Calculated properties

## In<sub>3</sub>Zr<sub>4</sub>C<sub>6</sub> (P6<sub>3</sub>/mmc, #194)
r2SCAN results
crystallographic density D<sub>x</sub>: 6.91 g/cm3
formation energy with respect to competing phases: 473 meV/atom
cohesive energy: 5.96 eV per atom
density of states at the Fermi level: 0.10 per eV per atom

## InY<sub>3</sub>O<sub>6</sub> (R-3, #148)
DD-r2SCANH with spin-orbit coupling results
theoretical E<sub>gap</sub>: 6.38 eV
observed: Y1.5In0.5O3 (alloy, Ia-3): band gap 4.7 eV (film, UV-vis transmission)

## Ir2Si (Pnma), (013) surface
PBEsol results
E<sub>vac</sub> − E<sub>F</sub>: 5.28 eV

## BiTl<sub>2</sub>SbTe<sub>4</sub> (P2/m, #10)
r2SCAN+rVV10 results
E<sub>f</sub>: -0.29 eV per atom